Ti3NbC2 (space group R-3m) | LDA | formation energy: -0.65 eV per atom
Cu2ZnSiTe2Se2 (space group C2) | HSE06 | formation energy: -0.42 eV per atom
ZrTiN (space group Pmmn) | r²SCAN | formation energy: -1.35 eV per atom
Zn7CoTa16N32 (space group P1) | r²SCAN | formation energy: -0.98 eV per atom
La6As5Se (space group C2/m) | GGA-PBEsol | formation energy: -1.66 eV per atom
Ga2Si2O7 (space group P-1) | r²SCAN | formation energy: -2.55 eV per atom
Mg18Hg17MnS36 (space group C2) | r2SCANh | formation energy: -0.98 eV per atom
chalcostibite copper antimony disulfide (space group Pnma) | r²SCAN | formation energy: -0.32 eV per atom [measured: formation enthalpy -127 kJ/mol (at 298 K, by electromotive force measurements)]
chalcopyrite zinc tin arsenide | r2SCAN+rVV10 | formation energy: -0.25 eV per atom [measured: formation enthalpy -58.6 kJ/mol, or -0.152 eV/atom]
SrAu11In (space group C2/m) | r²SCAN | formation energy: -0.25 eV per atom
BiCoO(AsO4) (space group P-1) | r2SCANh | formation energy: -1.44 eV per atom
MgAl2Se2S2 (space group R-3m) | r2SCAN+rVV10 | formation energy: -1.28 eV per atom
MgPd3O4 (space group Pm-3n) | r²SCAN | formation energy: -1.06 eV per atom
NaSr2Ga7 (space group C222) | r²SCAN | formation energy: -0.41 eV per atom
Sb3Se2 (space group C2/m) | r2SCAN+D4 | formation energy: -0.18 eV per atom
Sc15Mo8ReO48 (space group Fmm2) | r²SCAN | formation energy: -2.97 eV per atom
ScReAl (space group Cmcm) | r²SCAN | formation energy: -0.48 eV per atom
Nb3NiSi3 (space group C2/m) | r²SCAN | formation energy: -0.69 eV per atom
Sc5As2Se2 (space group Cmce) | r²SCAN | formation energy: -1.44 eV per atom
Y16FeW7O48 (space group P1) | r²SCAN | formation energy: -3.21 eV per atom
Cu2ZrSn (space group P63/mmc) | r²SCAN | formation energy: -0.31 eV per atom
CsGdMgS3 (space group Cmcm) | r²SCAN | formation energy: -1.94 eV per atom
YCuTe2 (space group P2/m) | r²SCAN | formation energy: -1.07 eV per atom
La3Zn2Sn2 (space group Immm) | r2SCAN+rVV10 | formation energy: -0.74 eV per atom